Simulation summary

Crystal & Symmetry & Method & Volume per atom [Å^3/atom] & expt. \\
\hline
CdCo$_2$P$_2$ & I4/mmm & PBEsol & 13.0 & - \\
Hf2TiS6 & C2/m & r2SCAN+D3(BJ) & 21.3 & - \\
lead dibromide (PbBr$_2$) & P3m1 & LDA & 31.5 & PbBr2 (Pnma): volume 30.34 Å³/atom (diffraction) \\
Zr2N2O & I4/mmm & r2SCAN & 17.8 & - \\
HfScPdAu$_3$ & Imm2 & r2SCAN+SOC & 17.8 & - \\
Mo$_2$RhIr & Pmmm & PET-OMAD-S (machine-learned potential) & 14.4 & - \\
LiInGeF$_6$ & P312 & LC-ωPBE & 15.9 & - \\
spinel CdIn2O4 & Fd-3m & LDA & 13.7 & volume 13.75 Å³/atom (diffraction) \\